Computed values

compound  space group  case  functional  remark  result  expt.
AlB3Sb3As  Cm  -  PET-OMat-S (machine-learned potential)  -  enthalpy of formation 0.3 eV per atom  -
Ba4SSe3  R-3m  -  r2SCAN50+SOC  -  cell volume per atom 35 Å^3/atom  -
Na2SiSO6  R3  -  ωB97X  -  calculated smallest valence-to-conduction band gap at the same k-point 11.74 eV  -
Ba2Se3S  P1  -  optB88-vdW  -  cell volume per atom 33 Å^3/atom  -
BaGa2As2  R-3m  -  r2SCAN+D4  doubtful: it includes the strain energy of another functional's geometry  enthalpy of formation -0.7 eV per atom  -
Sn4Ag3  R-3m  -  SevenNet-l3i5 (machine-learned potential)  without LO-TO splitting  top zone-centre optical mode 147 cm^-1  -
Cu3Ba2Se5  Cmmm  -  AM05  doubtful: it includes the strain energy of another functional's geometry  enthalpy of formation -0.8 eV per atom  -
Al2Ru3W  P4/mmm  -2% biaxial strain in the (100) plane  r2SCAN meta-GGA  -  average DOS within approximately ±0.2 eV of the Fermi level 0.432 states/eV per atom; mean in-plane stress σ_∥ (positive = tensile) -7.692 GPa  -
SnSi3  P-3m1  +1.5% uniaxial strain along [0001]  DFT (PBEsol)  without LO-TO splitting  top zone-centre optical mode 456 cm^-1  -
BaZn2P2  P-3m1  -  DFT (PBEsol)  -  cell volume per atom 21 Å^3/atom  BaZn2P2 (I4/mmm): volume = 21.37 Å³/atom (diffraction)
AlMnW  I4mm  -  MACE-MPA-0 (machine-learned potential)  -  lowest optical phonon frequency at Γ (imaginary shown as negative) 141.0 cm^-1  -
ZrBa2Li2S5  C2/m  +1% biaxial strain in the (001) plane, other dimensions held  DFT (PBEsol)  -  calculated E_gap 0.9 eV  -